First-principles data

Q: What does PET-OMat-S (machine-learned potential) give for YCuZn (space group Imm2)?
A: The atomic volume is 19.0 Å³ per atom.

Task: estimate the GFN1-xTB (tight binding) result for ScTi3N4 (scandium titanium nitride) (space group Cmmm, No. 65).
Answer: atomic volume 9.3 Å³ per atom

In the lab, SiO2 (P42/mnm) shows a highest zone-centre phonon of 966.2 cm⁻¹ (Raman).
Q: What does PET-OMat-S+D3(BJ) (machine-learned potential) give for SiO2 (space group I-42d, No. 122) (remark: without LO-TO splitting)?
A: The ω_max(Γ) is 1081 cm^-1.

Task: estimate the PBE result for Ag2PbO2 (silver lead oxide) (space group C2/c, No. 15) (-3% uniaxial strain along [100]).
Answer: E_strain 2.109 meV atom⁻¹ and σ (uniaxial, tension positive) -1.121 GPa

Q: What does rigid-ion Morse (force field) give for MnZrO3 (manganese zirconium oxide) (space group R3c, No. 161) (-2% biaxial strain in the (0001) plane)?
A: The atomic volume is 12.1 Å³ per atom.

Q: What does r²SCAN give for intermetallic Mg2ScTa (space group Pmm2, No. 25) (+2% biaxial strain in the (001) plane)?
A: The calculated bandgap is 0.00 eV.

Task: estimate the vdW-DF-cx result for CoAg2Al5 (space group P-3m1) (+1.6% uniaxial strain along [0001]).
Answer: near-Fermi-level density of states (DOS, window half-width ≈ 0.2 eV) 0.442 states/eV per atom, spin polarization ratio near the Fermi energy -3.72 % and maximum spin magnetic moment on a single atom 0.539 μ_B

Q: What does AM05 give for Fe2GeS2Se (space group Pc, No. 7)?
A: The electron effective mass is 1.08 m_0.

Q: What does r²SCAN give for intermetallic InLa (space group Pm-3m, No. 221) (on the lattice of ThLa) (remark: without LO-TO splitting)?
A: The ω_max(Γ) is 78 cm^-1.

Task: estimate the PET-OMAD-S (machine-learned potential) result for Cd3SSeTe (space group Imm2) (+2% biaxial strain in the (001) plane).
Answer: atomic volume 29.1 Å³ per atom

Measurements on unstrained AlTaO4 (C2/m) find a volume of 11.73 Å³/atom (diffraction).
Q: What does PBE give for AlTaO4 (space group I-4m2) (-3% biaxial strain in the (001) plane)?
A: The atomic volume is 11.5 Å³ per atom.

In the lab, unstrained SiC (4-layer polytype, P63mc) shows an electronic permittivity of 6.56 (in the basal plane, long-wavelength limit of Cauchy fit to measured indices).
Q: What does PBEsol give for 4H-SiC (space group P63mc) (+1% uniaxial strain along [0001], other dimensions held)?
A: The lowest zone-centre optic mode frequency (negative when imaginary) is 188.5 cm^-1 and the mean electronic dielectric constant ε∞ is 7.212.

Task: estimate the PBEsol result for In2GeSiO7 (space group Cm, No. 8) (+2% uniaxial strain along [010], other dimensions held).
Answer: avg. NN distance rNN 1.772 Å, smallest first-neighbour distance of silicon 1.615 Å and longest center-to-vertex distance in the Si coordination polyhedron 1.664 Å

Q: What does PBE give for intermetallic NiCuAl2 (space group R3m, No. 160)?
A: The near-Fermi-level density of states (DOS, window half-width ≈ 0.2 eV) is 0.461 states/eV per atom, the direction-averaged ωp is 5.913 eV, the unscreened plasma energy in the basal plane is 5.640 eV, the ωp ∥ c is 6.424 eV, the orientation-averaged ρλ product is 10.37 10⁻¹⁶ Ω m² and the basal-plane resistivity scaling figure of merit (ρ0λ) is 10.37 10⁻¹⁶ Ω m².

Q: What does LDA give for Ag2InAl3 (space group Fmm2)?
A: The calculated bandgap is 0.00 eV.

Experimentally, BaSi6N8 (Imm2) has a = 7.932, b = 9.344, c = 4.836 Å (powder X-ray diffraction, on the paper's own axes).
Q: What does PBEsol give for BaSi6N8 (space group Imm2, No. 44)?
A: The mass density is 3.850 g/cm3, the avg. NN distance rNN is 1.790 Å, the lattice parameter along the a axis is 7.943 Å, the unit cell dimension b is 9.373 Å, the cell parameter along the c axis is 4.841 Å and the average distance from the Ba site to its 2 nearest neighbors is 2.786 Å.

Task: estimate the PET-OMat-S (machine-learned potential) result for trigonal YOF (remark: without LO-TO splitting).
Answer: ω_max(Γ) 471 cm^-1

Task: estimate the r²SCAN result for Sn3TeSSe4 (space group Cm) (remark: doubtful: it includes the strain energy of another functional's geometry).
Answer: ΔHf -0.38 eV atom⁻¹

In experiments on Ba2FeMoO6 (Fm-3m), the saturation moment per atom is 0.372 μB (polycrystal, 10 K, SQUID magnetometry).
Q: What does HSE06 give for double perovskite Ba2FeMoO6 (remark: doubtful)?
A: The net magnetization is 0.40 μB/atom.

Q: What does r²SCAN give for BaSb2 (barium antimonide) (space group P21/m, No. 11)?
A: The lattice parameter along the a axis is 5.218 Å, the unit cell dimension b is 4.412 Å, the cell parameter along the c axis is 9.615 Å, the mass density is 5.822 g/cm3, the avg. NN distance rNN is 3.126 Å and the conventional unit cell angle β is 101.0 degrees.

Q: What does HSE06 give for CdZnO2 (cadmium zinc oxide) (space group P3m1, No. 156) (-0.5% biaxial strain in the (0001) plane)?
A: The calculated smallest valence-to-conduction band gap at the same k-point is 0.937 eV.

Q: What does PBE+D3(BJ) give for InGaS2 (indium gallium sulfide) (space group P-6m2, No. 187)?
A: The K0 is 32 GPa.

Task: estimate the PBEsol result for In3Ag5O4 (indium silver oxide) (space group Cm, No. 8).
Answer: smallest first-neighbour distance of silver 2.025 Å and longest center-to-vertex distance in the Ag coordination polyhedron 2.135 Å

Q: What does AM05 give for TaTi3Si3Ge (space group Pmm2, No. 25)?
A: The near-Fermi-level density of states (DOS, window half-width ≈ 0.2 eV) is 0.598 states/eV per atom.

Task: estimate the PBE result for an ultrathin sheet of SnI2 (tin iodide) (remark: without LO-TO splitting).
Answer: ω_max(Γ) 139 cm^-1

Q: What does PET-MAD-S 1.6+D3(BJ) (machine-learned potential) give for HfZr2S6 (hafnium zirconium sulfide) (space group P-3m1, No. 164) (remark: without LO-TO splitting)?
A: The ω_max(Γ) is 353 cm^-1.

Q: What does vdW-DF give for GeC3 (space group Imm2, No. 44)?
A: The calculated smallest valence-to-conduction band gap at the same k-point is 0.949 eV.

Experimentally, unstrained Tc (P63/mmc) has a volume of 14.30 Å³/atom (diffraction).
Q: What does PBE give for hcp Tc (+2.4% uniaxial strain along [1-100])?
A: The atomic volume is 14.7 Å³ per atom.

Q: What does BLYP give for MnSnCl6 (manganese tin chloride) (space group R3, No. 146)?
A: The maximum spin magnetic moment on a single atom is 4.311 μ_B.

Q: What does rigid-ion Morse (force field) give for TiSiO4 (space group C2, No. 5) (+1.5% biaxial strain in the (001) plane)?
A: The E_strain is 5.422 meV atom⁻¹ and the half-trace of the in-plane stress tensor (compression negative) is 2.878 GPa.

Q: What does PBE give for Sr3HfTiO7 (space group I4mm) (+1.5% uniaxial strain along [001], other dimensions held)?
A: The calculated bandgap is 1.89 eV.

Q: What does PBE give for Ru2Fe2Al3C2 (ruthenium iron aluminum carbide) (space group P4/mmm, No. 123)?
A: The lattice parameter along the a axis is 8.386 Å and the cell parameter along the c axis is 2.817 Å.